We ran r2SCAN+rVV10 on a (010) slab of CsI₇ in No. 63 (remark: perhaps lowered by a distortion) and found that its γ_surf is 0.1 J/m2.

We ran DFT (r2SCAN) on Zr4PtSi in P4/mcc and found that its heat of formation is -0.8 eV per atom.

We ran a search for surface states (r2SCAN) on B20 RuGe (remark: may differ on a face or cut of like energy) and found that its calculated energy range of the band gap covered by surface states is 0.18 eV.

When a (11-1) slab of Zn₂Sn₂As₃P in No. 5 is calculated with band alignment in G0W0 (on r2SCAN's bands), the quasiparticle ionisation energy (IE) from G_0W_0 is 5.65 eV and the EA (G0W0, most stable surface) is 4.69 eV.

When a (112) slab of Cu₅Sn₂S₇ in No. 5 is calculated with RPBE, the DFT (RPBE) adsorption energy for H* is -0.69 eV, the RPBE adsorption energy of OH is 0.30 eV and the RPBE-calculated ΔE_ads(H) − ΔE_ads(OH) is -0.98 eV.

We ran DFT (r2SCAN) on Nb4FeP in I422 and found that its net magnetic moment μ is 0.0 Bohr magnetons per atom.

Measurements on AgF2 (alpha-AgF2, Pbca) find a band gap of 2.2 eV (ceramic, spectroscopic ellipsometry). We ran hybrid DFT (HSE06) on AgF2 in Pbcn and found that its calculated band gap is 2.6 eV.

When Mg₂HgTe₃ in No. 9 is calculated with the study of doping limits (r2SCAN+rVV10, against HSE06's band edges), the n-type doping limit below the CBM is 0.30 eV and the p-type Fermi-level pinning energy above the valence-band maximum is 0.25 eV.

When NaMnO2 (C2/m) is measured, the volume is 10.70 Å³/atom (diffraction). When α-sodium manganese dioxide in No. 12 is calculated with r2SCAN+U, the cell volume per atom is 11 A^3/atom.

When InSnBr₃ in No. 161 is calculated with hybrid DFT (HSE06), the calculated minimum direct band gap is 3.64 eV.

We ran DFT (PBEsol) on Zr₂CSe MAX phase and found that its B0 is 167 GPa.

When Gd3YO6 in R-3 is calculated with DFT (r2SCAN), the G-modulus is 59 GPa and the Young's modulus (Y) is 155 GPa.

When akermanite dicalcium magnesium disilicate is calculated with G0W0 from r2SCAN, the calculated smallest direct gap from G0W0 with spin-orbit coupling is 8.28 eV and the calculated energy of the minimum direct gap above Eg in G₀W₀ with SO coupling is 0.52 eV.

When YSeCl in Pmmn is calculated with PBEsol ΔSCF, scaled to measurement, the estimated lowest 4f→5d absorption energy of Ce³⁺ is 3.27 eV.

When Al in an interstitial position (Alᵢ) in ilmenite-type zinc metagermanate in No. 148 is calculated with the study of a defect (r2SCAN, against HSE06's band edges, with one trapped carrier's self-interaction removed), the ΔHf of the defect at EF = E_VBM + Eg/2 in its most favorable growth limit is 0.29 eV and the ΔEf of the interstitial (EF at mid-gap, μ of the pure element) is -4.05 eV.

When a (110) slab of CeIrSi₃ in No. 107 is calculated with DFT (r2SCAN), the γ_surf is 1.5 J/m2.